Simulation summary

At the PET-MAD-S 1.6+D3(BJ) (machine-learned potential) level, MgZn5S6 [Cm] (+1% uniaxial strain along [001]) shows an energy relative to the unstrained cell of 0.456 meV/atom and a uniaxial stress, positive in tension of 0.739 GPa.

At the PET-OMat-S (machine-learned potential) level, HfTi3C4 [C2/m] shows a bulk modulus of 241 GPa.

At the PBEsol level, CoNi3Al4 [P4/mmm] (at 6 GPa) shows a density of states within about 0.2 eV of the Fermi level of 0.457 states/eV per atom.

At the PBE level, β′-AgZn [Pm-3m] (+1% uniaxial strain along [111]) shows a lattice constant a of 3.189 Å, a density of 8.875 g/cm³, a mean distance to the nearest neighbour of 2.753 Å, a shortest distance from Ag to its first shell of neighbours of 2.753 Å, a longest distance from Ag to its first shell of neighbours of 2.785 Å and a mean transverse strain of -0.278 %. Experiment gives unstrained AgZn (β', CsCl type, Pm-3m) a = 3.16 Å (298 K).

According to PBE, Ti3Al3C5 [P63/mmc] has a density of states within about 0.4 eV of the Fermi level of 0.133 states/eV per atom.

According to r²SCAN, Ge5Si2C3 [Cm] (at 12 GPa) has a density of states within about 0.2 eV of the Fermi level of 0.210 states/eV per atom.

According to PBEsol, WRh [P-6m2] has a volume of 14.5 Å³ per atom.

At the PBE level, Pb2HfTiO6 [Fm-3m] shows a formation energy of -2.44 eV per atom.

According to PBE, CrGa4 [Immm] (on the lattice of MoGa4) has a mean distance to the nearest neighbour of 2.488 Å and a mean distance from the Cr site to its 12 nearest neighbours of 2.856 Å.

At the r²SCAN level, PtPd3Ge2Si2 [Pm] (+2.25% shear strain between [010] and [001]) shows a theoretical band gap of 0.00 eV.

According to r²SCAN, PbSnSbCl [R3m] (+2% biaxial strain in the (0001) plane) has a volume of 31.5 Å³ per atom.

According to GFN1-xTB (tight binding), 27R-SiC [R3m] (-1.6% uniaxial strain along [1-100]) has a hole mass (harmonic mean over directions) of 1.053 m_e. Experiment gives unstrained SiC (alpha, wurtzite, P63mc) a hole mass of 1 m_e (300 K).

According to LDA, MoCoNiCu [I-4m2] has a density of states within about 0.2 eV of the Fermi level of 0.804 states/eV per atom and a mean Fermi velocity of 2.768 10⁵ m/s.

At the PBE level, hexagonal diamond Si [P63/mmc] shows a volume of 20.4 Å³ per atom. Experiment gives Si (Fd-3m) a volume of 20.02 Å³/atom (298 K, diffraction).

According to r²SCAN+rVV10, Sr2NbRuO6 [I4/m] has a density of states within about 0.2 eV of the Fermi level of 0.306 states/eV per atom, a spin polarisation near the Fermi level of -99.83 % and a largest spin moment on one atom of 0.820 μB.

At the PBEsol level, Pt3NiGe2Si2 [Pm] (+3% biaxial strain in the (100) plane) shows a volume of 15.3 Å³ per atom.

According to PBE, Co3Te4 [Fd-3m] (+2% biaxial strain in the (001) plane) has a volume of 21.4 Å³ per atom.

According to WC, Mn2CoPtNi12 [I4/mmm] has a density of states within about 0.4 eV of the Fermi level of 1.289 states/eV per atom, a spin polarisation near the Fermi level of -32.82 % and a largest spin moment on one atom of 3.127 μB.

According to PET-MAD-S 1.6 (machine-learned potential), ZnGeN2 [Ima2] (remark: without LO-TO splitting) has a highest zone-center phonon frequency of 888 cm⁻¹. Experiment gives ZnGeN2 (Pna21) a highest zone-centre phonon of 785.9 cm⁻¹ (single crystal, polarized micro-Raman).

At the HSE03 level, ScAsO4 [I-4] shows a theoretical smallest direct gap of 6.090 eV.

According to PBEsol, InAlO3 [Imma] has a hole mass (harmonic mean over directions) of 1.579 m_e.

According to LDA (VWN), RuMnCoSi [F-43m] has a net magnetic moment of 1.00 μB per atom. Experiment gives RuMnCoSi (alloy, Fm-3m) a saturation moment per atom of 0.98 μB (3 K, vibrating sample magnetometry).

At the rev-vdW-DF2 level, a sheet of Ga2TeSe (remark: doubtful) shows an electron affinity of 4.48 eV.

At the MS2 level, Al8P3As5 [Pm] shows a mean electron effective mass of 0.32 electron masses.